{"compound": "HfTiAuCu", "space_group": "P4mm", "method": "SevenNet-0 (machine-learned potential)", "volume [Å³ per atom]": 16.8}
{"compound": "CeHg", "space_group": "Pm-3m", "method": "PET-OMat-S (machine-learned potential)", "volume [Å³ per atom]": 30.3, "measured": "volume 27.61 Å³/atom (diffraction)"}
{"compound": "Ir2InGa", "space_group": "P4/mmm", "method": "mBEEF", "volume [Å³ per atom]": 14.9}
{"compound": "CdGaSbSe", "space_group": "R3m", "method": "SevenNet-l3i5 (machine-learned potential)", "volume [Å³ per atom]": 29.9}
{"compound": "CuAu-ordered InCuS2", "space_group": "P-4m2", "method": "CAM-B3LYP+SOC", "volume [Å³ per atom]": 21.8, "measured": "InCuS2 (I-42d): volume 21.04 Å³/atom (diffraction)"}
{"compound": "Cr2InB2", "space_group": "Cmmm", "system": "+1.5% uniaxial strain along [010]", "method": "SevenNet-l3i5 (machine-learned potential)", "volume [Å³ per atom]": 11.4}
{"compound": "FeAl", "space_group": "Imma", "system": "ε_biax = +1% in the (001) plane", "method": "MS-PBEl", "remark": "doubtful: it relaxed to a cell whose proportions differ from the given one's by over 8%", "volume [Å³ per atom]": 13.0, "measured": "unstrained FeAl (Pm-3m): volume 12.32 Å³/atom (diffraction)"}
{"compound": "SiN", "space_group": "Pnnm", "method": "r²SCAN+D3(BJ)", "volume [Å³ per atom]": 12.4}
{"compound": "Mg3ZnO2S2", "space_group": "Pmm2", "method": "r²SCAN", "volume [Å³ per atom]": 13.6}
{"compound": "Ag2SnS2Te", "space_group": "Cmc21", "method": "r²SCANh", "volume [Å³ per atom]": 27.3}
{"compound": "AgHg2AlSe4", "space_group": "I-42m", "method": "CAM-B3LYP", "volume [Å³ per atom]": 27.3}
{"compound": "ZrPdCu4", "space_group": "F-43m", "method": "PET-OMat-S (machine-learned potential)", "volume [Å³ per atom]": 13.8}
{"compound": "LaLiBi2", "space_group": "P4/nmm", "method": "HSE", "volume [Å³ per atom]": 28.1}
{"compound": "HfNbC", "space_group": "R3m", "method": "GGA-PBEsol", "volume [Å³ per atom]": 14.8}
{"compound": "LaSeCl", "space_group": "Pmmn", "method": "SevenNet-l3i5+D3(BJ) (machine-learned potential)", "remark": "doubtful: it relaxed to a cell whose proportions differ from the given one's by over 8%", "volume [Å³ per atom]": 28.4}
{"compound": "GaN", "space_group": "R3m", "system": "7.5 GPa", "method": "Tersoff (force field)", "volume [Å³ per atom]": 11.0, "measured": "GaN (P63mc) at ambient pressure: volume 11.52 Å³/atom (diffraction)"}
{"compound": "V8SiGe3", "space_group": "P422", "method": "HSE", "volume [Å³ per atom]": 13.6}
{"compound": "Ti3Pd", "space_group": "I4/mmm", "method": "rev-vdW-DF2", "volume [Å³ per atom]": 16.0}
{"compound": "CuMn2InS4", "space_group": "I-42m", "method": "GGA-PBEsol", "volume [Å³ per atom]": 20.0}
{"compound": "ZnPt2Si2", "space_group": "C2/m", "method": "r²SCAN", "volume [Å³ per atom]": 16.1}
{"compound": "Ba2SrMg2As4", "space_group": "C2/m", "method": "GGA-PBEsol", "volume [Å³ per atom]": 27.6}
{"compound": "MnCo", "space_group": "Pmma", "system": "ε_biax = +0.5% in the (001) plane", "method": "MEAM (force field)", "volume [Å³ per atom]": 11.5}
{"compound": "BAl4As4Sb", "space_group": "I-4m2", "method": "PET-OMAD-S+D3(BJ) (machine-learned potential)", "volume [Å³ per atom]": 21.4}
{"compound": "Ag2CoBr4", "space_group": "I-42m", "method": "r²SCAN", "volume [Å³ per atom]": 30.7}